Calculated properties

formula & space group & case & functional & remark & result & measured \\
\hline
TmPt3 & Pm-3m & - & r2SCAN meta-GGA & - & volume 16.7 Å³ per atom & volume = 16.48 Å³/atom (diffraction) \\
CrIrWO$_{6}$ & P4$_{2}$nm & - & r2SCAN+U & - & net moment 0.00 μB per atom & - \\
Sr$_{3}$Nb$_{2}$O$_{8}$ & R-3m & - & HSE06 hybrid DFT & - & theoretical least direct gap 5.89 eV & - \\
Y$_{9}$CN$_{5}$F$_{6}$ & Cm & - & r2SCAN meta-GGA & - & bulk modulus 126 GPa & - \\
NiRhPb$_{3}$ & Pnma & - & r2SCAN meta-GGA & - & volume 22.0 Å³ per atom & - \\
Lu$_{3}$Pd$_{4}$ & R-3 & (14-50) surface plane & r2SCAN+rVV10 & - & work function 3.84 eV & - \\
Ba$_{4}$Tb$_{8}$Rh$_{14}$Ir$_{9}$ & P2/m & (001) surface plane & r2SCAN meta-GGA & - & surface energy 0.49 J/m² & - \\
GdBi5Ge6Te15 & P31m & - & r2SCAN+rVV10 & the magnetic order is undecided & net moment 0.26 μB per atom & - \\
CuMg$_{2}$ScSe$_{4}$ & Cm & - & r2SCAN meta-GGA & - & density 4.35 g/cm³; energy above competing phases 74 meV/atom; cohesive energy 3.99 eV/atom & - \\
MnNi$_{8}$Zn$_{3}$N$_{3}$ & Pmmm & neutral vacant N site ($\mathrm{Va_{N}}$) & r2SCAN meta-GGA & - & change of the net moment by a vacancy 0.14 μB & - \\
La$_{2}$Sc$_{2}$Sn$_{2}$O & I4/mmm & - & r2SCAN meta-GGA & - & density 6.03 g/cm³; energy above competing phases -33 meV/atom; cohesive energy 5.20 eV/atom; states at Fermi level 0.33 per eV per atom & - \\
Pd3Cu & Cmmm & - & r2SCAN meta-GGA & - & density 11.21 g/cm³; energy above competing phases 9 meV/atom; cohesive energy 4.09 eV/atom; states at Fermi level 1.15 per eV per atom & - \\
GaSiAs & Pmn2$_{1}$ & (010) surface plane, another cut & r2SCAN meta-GGA & - & surface energy 0.74 J/m² & - \\
TiPt$_{2}$Zn & I4/mmm & - & r2SCAN meta-GGA & - & density 14.26 g/cm³; energy above competing phases -61 meV/atom; cohesive energy 5.29 eV/atom; states at Fermi level 0.15 per eV per atom & - \\
Cs2NdCl5 & Pnma & (102) surface & r2SCAN+rVV10 & - & surface energy 0.20 J/m² & - \\
Sc$_{2}$NbAlC$_{2}$ & P6$_{3}$/mmc & - & r2SCAN meta-GGA & - & volume 14.9 Å³ per atom & - \\